Computed values

[r2SCAN meta-GGA] CuSrBaP₂ (space group Cmc2₁), under biaxial strain of +2% in the (001) plane: volume = 27.6 Å³ per atom
[DFT (PBEsol)] Zr2GeC MAX phase (space group P63/mmc), +1.5% biaxial strain in the (0001) plane: volume = 16.4 Å³ per atom
[r2SCAN meta-GGA] YGdO₄ (space group Cm): volume = 13.1 Å³ per atom
[DFT (PBEsol)] Ti5Zn2Al (space group I4/mmm): volume = 15.5 Å³ per atom
[DFT (PBEsol)] Ni₃Ge₄ (space group C2/m): volume = 13.9 Å³ per atom
[SevenNet-l3i5+D3(BJ) (machine-learned potential)] GdKSeS (space group P2/m): volume = 27.4 Å³ per atom
[r2SCAN meta-GGA] In₃PAs₂ (space group Imm2), under biaxial strain of -0.8% in the (001) plane: volume = 27.3 Å³ per atom
[PET-OMat-S (machine-learned potential)] NiB4 (space group R-3m), -0.8% biaxial strain in the (0001) plane: volume = 7.2 Å³ per atom
[r2SCAN meta-GGA] CrVHf₄N₄ (space group Cm): volume = 12.3 Å³ per atom
[EAM (force field)] Cu₇Ni₃ (space group C2/m), under biaxial strain of +1% in the (010) plane: volume = 11.8 Å³ per atom
[DFT (PBEsol)] BeP₂ (space group P2₁/c), pressure: 10 GPa: volume = 14.6 Å³ per atom
[DFT (PBEsol)] BiCu₂AgSe₄ (space group I-42m): volume = 24.2 Å³ per atom
[DFT-LDA] PdMn (space group P4/mmm) (remark: not the ground state): volume = 13.8 Å³ per atom; vs experiment: volume 14.84 Å³/atom (diffraction)
[DFT (PBEsol)] Sn₂In₃PdAg₂Cu₄ (space group Pm), +3% uniaxial deformation along [001]: volume = 19.2 Å³ per atom
[DFT (PBEsol)] β-PbO₂ (space group P4₂/mnm): volume = 14.2 Å³ per atom; vs experiment: volume 13.88 Å³/atom (diffraction)
[r2SCAN meta-GGA] CuLi₃F₆ (space group R3): volume = 9.4 Å³ per atom